DFT results

Task: estimate the MN12-SX result for tetragonal GaMgPd6 (P4/mmm, No. 123).
Answer: density of states within about 0.2 eV of the Fermi level 0.602 states/eV per atom

Task: estimate the DFT-PBEsol result for orthorhombic Ca3NSb2Sc (Immm, No. 71) (+1% [010] uniaxial strain, lateral dimensions fixed).
Answer: calculated band gap 0.00 eV

Q: What does SevenNet-0 (machine-learned potential) give for trigonal Eu2GeN2O2 (P-3m1, No. 164)?
A: The lowest optical phonon at the zone centre (negative if imaginary) is 58.71 cm⁻¹.

Task: estimate the MGGAC result for tetragonal HgPb4S3Se2 (I4/mmm, No. 139).
Answer: hole mass (harmonic mean over directions) 0.322 m_e

Task: estimate the MACE-MPA-0 (machine-learned potential) result for Mn5Ni6Si (Immm).
Answer: energy of formation -0.17 eV/atom

Q: What does DFT-PBEsol give for trigonal AcLi2NaP2 (P-3m1, No. 164) (under uniaxial strain of -1.6% in the [0001] direction)?
A: The median energy of the optical transitions is 3.529 eV, the energy relative to the unstrained cell is 1.490 meV/atom and the uniaxial stress, positive in tension is -1.460 GPa.

Task: estimate the DFT-PBEsol result for orthorhombic CdSnTe4Zn2 (Ama2, No. 40).
Answer: energy relative to the I-4 order 2.512 meV/atom

Q: What does GFN1-xTB (tight binding) give for tetragonal ordered AlAs0.8Sb0.2 (I-4, No. 82)?
A: The bulk modulus is 68 GPa.

Q: What does HSEsol give for hexagonal HfMo6P4 (P-6m2, No. 187) (under 1.5 GPa pressure)?
A: The calculated band gap is 0.00 eV.

Q: What does DFT (r2SCAN) give for trigonal ordered BiIn0.5Ga0.5CO (P3m1, No. 156) (at the lattice parameters of Y2InGaC2O2)?
A: The hole mass (harmonic mean over directions) is 0.641 m_e, the shear modulus (Hill average) is 40.61 GPa, the Young's modulus (Hill average) is 113.5 GPa, the elastic constant C11 is 245.5 GPa and the elastic constant C12 is 148.9 GPa.

Q: What does SevenNet-0 (machine-learned potential) give for monoclinic AgCoInSb (P2/m, No. 10)?
A: The shear modulus (Hill average) is 20.88 GPa, the Young's modulus (Hill average) is 57.56 GPa, the Poisson's ratio (Hill average) is 0.379, the longitudinal speed of sound in a polycrystal is 3.608 km/s, the transverse speed of sound in a polycrystal is 1.595 km/s and the elastic Debye temperature is 196.1 K.

Task: estimate the DFT (r2SCAN) result for tetragonal Ag2LiSe4Ta (I-4, No. 82) (-4.5% [100] uniaxial strain, lateral dimensions fixed) (remark: doubtful).
Answer: mean electron mass 0.77 m_e

Task: estimate the DFT-PBEsol result for orthorhombic CHf3N3Nb (Amm2, No. 38).
Answer: calculated band gap 0.00 eV

Q: What does DFT-PBEsol give for rhombohedral CoCrF6 (R-3, No. 148)?
A: The volume is 11.6 Å³/atom.

Task: estimate the PET-OMat-S (machine-learned potential) result for triclinic ordered GeSe0.25S0.75 (P1, No. 1) (remark: doubtful: it includes the strain energy of another functional's geometry).
Answer: energy of formation -0.20 eV/atom

Q: What does HISS give for monoclinic C8H12 (C2/c, No. 15) (under 2 GPa pressure)?
A: The calculated smallest direct gap is 7.950 eV and the hole mass (harmonic mean over directions) is 4.057 m_e.

Task: estimate the hybrid DFT (HSE06) result for monoclinic Co7Pd3 (C2/m, No. 12).
Answer: calculated band gap 0.00 eV

Task: estimate the PET-MAD-S 1.6 (machine-learned potential) result for tetragonal P2Ti2W (P4/mbm, No. 127).
Answer: elastic constant C44 92.54 GPa, Poisson's ratio (Hill average) 0.293, longitudinal speed of sound in a polycrystal 5.840 km/s, transverse speed of sound in a polycrystal 3.163 km/s and elastic Debye temperature 436.1 K

Q: What does DD-r2SCANH give for monoclinic CNNa (Cc, No. 9) (under 0.5 GPa pressure)?
A: The calculated smallest direct gap is 9.689 eV.

Task: estimate the PET-OMat-S+D3(BJ) (machine-learned potential) result for Ag3PS4 (Pmn21).
Answer: volume 20.6 Å³/atom
In the lab, it shows a volume of 21.32 Å³/atom (diffraction).

Task: estimate the HSE06+D3 result for BiNS2F6 (Cmmm).
Answer: calculated band gap 3.06 eV

Task: estimate the PET-OMAD-S (machine-learned potential) result for monoclinic Cu2InS2Se (Cc, No. 9).
Answer: energy of formation -0.38 eV/atom

Q: What does rVV10 give for CSe2 (P42/mnm) (at 4.5 GPa)?
A: The lowest optical phonon at the zone centre (negative if imaginary) is 56.04 cm⁻¹.

Task: estimate the r2SCAN-L result for thortveitite-type In2Ge2O7 (C2/m) (+3% shear strain between [001] and [010]).
Answer: hole mass (harmonic mean over directions) 1.299 m_e, energy relative to the unstrained cell 2.309 meV/atom and shear stress 1.925 GPa

Q: What does DFT (r2SCAN) give for tetragonal BCoMgPd2 (P4/mmm, No. 123)?
A: The energy of formation is -0.26 eV/atom.

Task: estimate the DFT (r2SCAN) result for B2 AlRh (Pm-3m, No. 221) (-1% (110) biaxial strain).
Answer: volume 13.0 Å³/atom

Task: estimate the PET-OMat-S (machine-learned potential) result for triclinic GeNi4 (P-1, No. 2).
Answer: shear modulus (Hill average) 57.55 GPa, Young's modulus (Hill average) 156.5 GPa, Poisson's ratio (Hill average) 0.360, longitudinal speed of sound in a polycrystal 5.391 km/s, transverse speed of sound in a polycrystal 2.523 km/s and elastic Debye temperature 376.9 K

Task: estimate the DFT-PBEsol result for orthorhombic BiNbO4 (Cmc2_1, No. 36) (under uniaxial strain of -1% in the [100] direction).
Answer: calculated smallest direct gap 2.768 eV
When BiNbO4 (P-1) is measured, the optical gap is 3.36 eV (at an unstated temperature, by diffuse reflectance, on a polycrystal).

Q: What does PBEsol+DMFT give for CV2 (P-3m1) (+2% biaxial strain in the (11-20) plane)?
A: The calculated band gap is 0.00 eV.
Measurements on unstrained VC0.5 (alloy, orthorhombic, Pbcn) find a band gap of 0 eV (a metal, no gap).

Task: estimate the DFT (r2SCAN) result for MnFeCo3Ni3 (Cmmm) (remark: doubtful: it includes the strain energy of another functional's geometry).
Answer: energy of formation -0.06 eV/atom

Q: What does DFT (LDA) give for rhombohedral BaNbO6ScSr (R3, No. 146)?
A: The calculated band gap is 2.84 eV.

Q: What does DFT (LDA) give for tetragonal ordered MnGe0.5Sn0.5 (P4/mmm, No. 123) (remark: not the ground state; doubtful: it relaxed to a cell whose proportions differ from the given one's by over 8%)?
A: The energy of formation is 0.18 eV/atom.